Simulation summary

Compound; Symmetry; System; Functional; Result; expt.
NiPb2TeO6; No. 12; -; r2SCAN; calculated minimum vertical gap between the valence and conduction bands 2.01 eV; -
FeMn3Ba2As4; No. 51; -; r2SCAN; V/N 22.9 Å3/atom; -
UB; No. 12; -; r2SCAN; magnetic moment 0.00 μ_B/atom; -
Pd2MnF6; No. 162; -; r2SCAN+U; "max. atomic moment 4.16 Bohr magnetons; magnetic polarization J 0.10 T; energy gain of the FM state over the most stable alternative spin configuration -103 meV per magnetic atom"; -
MgCuAs; Pmm2; -; r2SCAN; "ρ_calc 5.12 g cm⁻³; E_coh per atom 3.12 eV per atom; DOS(EF) 0.398 per eV per atom"; -
Ta3Zr7N5; No. 99; -; r2SCAN; magnetic moment 0.00 μ_B/atom; -
U2OSe2; P212121; -; r2SCAN+rVV10; calculated minimum vertical gap between the valence and conduction bands 0.16 eV; -
Ba2SrI6; P-3; -; vdW-DF-cx; calculated band gap 3.56 eV; -
Y6NiAl2; Immm; (100) surface; PET-MAD (on structures that it relaxed, not DFT); activation energy for dissociative chemisorption of H2(g) (ML potential energies and geometries) 0.00 eV; -
Li5GaO4; Pmmn; gap: HSE06; the Bethe-Salpeter equation (on r2SCAN's bands, from HSE06's gap); first bright exciton energy (based on the HSE06 gap) 4.96 eV; -
Al2Sb4O13; C2/m; -; r2SCAN; "ρ_calc 5.24 g cm⁻³; energy relative to competing phases 138 meV atom⁻¹; E_coh per atom 4.70 eV per atom"; -
Cu3Lu3Sb4; No. 220; -; r2SCAN+rVV10; magnetic moment 0.00 μ_B/atom; -
CoNiLiF5; No. 15; -; a study of an altermagnet's splitting in HSE06 (with r2SCAN+U's k-mesh correction); mean altermagnetic spin-splitting energy calculated with the HSE06 hybrid functional 0.020 eV; -
Bi2AlO4Br; P4/nbm; -; r2SCAN+rVV10; magnetic moment 0.00 μ_B/atom; -
barium tellurate (BaTeO4); No. 88; -; AFQMC on cohesion (with the RPA's size correction); "AFQMC atomization energy per atom 4.47 eV per atom; relative correlation contribution to the cohesive energy 50 %"; -
PdCu2O3; No. 15; -; r2SCAN; magnetic moment 0.00 μ_B/atom; -
NbNI; No. 129; -; r2SCAN+rVV10; "ρ_calc 6.39 g cm⁻³; energy relative to competing phases 193 meV atom⁻¹; E_coh per atom 5.16 eV per atom"; -
TiCuBe; Imma; -; r2SCAN; magnetic moment 0.47 μ_B/atom; -
TlGeBr3; No. 33; -; r2SCAN+rVV10; magnetic moment 0.00 μ_B/atom; -
rubidium chlorate (RbClO3); No. 160; -; HSE06; "calculated minimum vertical gap between the valence and conduction bands 7.16 eV; ρ_calc 2.99 g cm⁻³; energy relative to competing phases 150 meV atom⁻¹"; density 3.19 g/cm³ (hexagonal)
MnCaSb2; No. 129; -; r2SCAN; "max. atomic moment 4.11 Bohr magnetons; magnetic polarization J 0.00 T; magnitude of the spin polarisation of the Fermi-level density of states 0.0 %; energy gain of the FM state over the most stable alternative spin configuration -313.7 meV per magnetic atom"; -
elpasolite CrNaK2F6; -; -; r2SCAN+rVV10; magnetic moment 0.00 μ_B/atom; -
SnZr2PbO6; No. 160; -; r2SCANh; V/N 14.6 Å3/atom; -
Li2SiAs2; Pna21; -; HSE06; calculated minimum vertical gap between the valence and conduction bands 2.11 eV; -
PtSi2As2; No. 9; -; r2SCAN+rVV10; V/N 18.3 Å3/atom; -
KHSO4; P21; -; r2SCAN+rVV10; heat of formation -1.70 eV per atom; KHSO4 (Pbca): formation enthalpy -1160.6 kJ/mol (298.15 K)
TiMnP; P-62m; -; PBE; "modulus of rigidity (G) 121.6 GPa; Young's modulus (Y) 303 GPa"; -
KFe(OH)F3; Pnma; -; r2SCAN; heat of formation -2.31 eV per atom; -
Tc2CoCdO6; No. 146; -; a learned potential, harmonic, on a structure that the potential relaxed and DFT didn't; "lowest zone-center optical phonon frequency (MLIP, imaginary shown as negative) 92 cm-1; highest zone-centre mode wavenumber from an ML force field neglecting LO/TO splitting 732 cm-1; minimum phonon frequency over cell-doubling q-points with a machine-learned interatomic potential (negative values denote imaginary frequencies) 70 cm-1; imaginary soft-mode frequency from an ML potential (most negative value, 0 if none) 0 cm-1; maximum phonon frequency (machine-learning potential) 732 cm-1; average phonon frequency from a machine-learning interatomic potential 347 cm-1"; -
Li5BO4; No. 141; -; r2SCAN+rVV10; heat of formation -1.99 eV per atom; -
Ti3SbH; No. 194; -; r2SCAN; heat of formation -0.46 eV per atom; -
boron phosphate (BPO4); No. 7; -; PBE; V/N 10.9 Å3/atom; BPO4 (P3121): volume 9.48 Å³/atom (diffraction)